Calculated properties

compound  symmetry  expt.  theory  remark  bulk elastic modulus [GPa]
tetragonal Li2BrClF8  P-4  -  DFT-PBEsol  -  9
hexagonal Sr2AuCuAs2  P-6m2  -  PET-MAD-S 1.6 (machine-learned potential)  -  59
tetragonal Nb2Ru  I4/mmm  -  HSEsol  -  252
rhombohedral Sr2CuAl  R3m  -  PET-OMat-S (machine-learned potential)  -  26
Zn3CuO4  Pm-3m  -  HSE06+D3(BJ)  -  204
tetragonal La2YGa  P4/mmm  -  DFT-PBEsol  -  46
rhombohedral CaYSbS  R3m  -  DFT-PBEsol  -  56
tetragonal KBaSeBr  P4/mmm  -  DFT-PBEsol  -  28
TiCu3  Pm-3m  -  MACE-MPA-0 (machine-learned potential)  -  112
monoclinic ordered Zr1.5Ti1.5C2  C2  -  DFT-PBEsol  -  192
rhombohedral YAgSeTe  R-3m  -  PET-OMat-S (machine-learned potential)  -  51
triclinic In2AuAlSb2P2  P1  -  PET-OMat-S (machine-learned potential)  -  50
orthorhombic ZrAgInAl  Pmmm  -  PET-MAD-S 1.6 (machine-learned potential)  -  91
Au2HPS4  P1  -  DFT (r2SCAN)  -  7
MgSiN2  P3m1  MgSiN2 (Pna21): bulk modulus 184 GPa (powder)  DFT (r2SCAN)  -  166
monoclinic BaSr2Au3O6  C2/m  -  DFT-PBEsol  -  58
CaMg2Se3  Immm  -  PET-MAD-S 1.6 (machine-learned potential)  -  60
orthorhombic Li2ZnBr2Cl2  Cmm2  -  DFT-PBEsol  -  16
trigonal Au2AgGa2  P-3m1  -  HISS  doubtful: it relaxed to a cell whose proportions differ from the given one's by over 8%  89
MgScTi  P3m1  -  hybrid DFT (HSE06)  -  63
NbNiGe  P4/nmm  -  DFT-PBEsol  -  205
cubic Cu7Ge  Fm-3m  -  vdW-DF3-opt1  -  158
orthorhombic Cu2CdSnS2Se2  Fmm2  -  PET-OMat-S (machine-learned potential)  -  57
monoclinic Sn7S2Se2Te3  C2/m  -  PET-OMAD-S (machine-learned potential)  -  47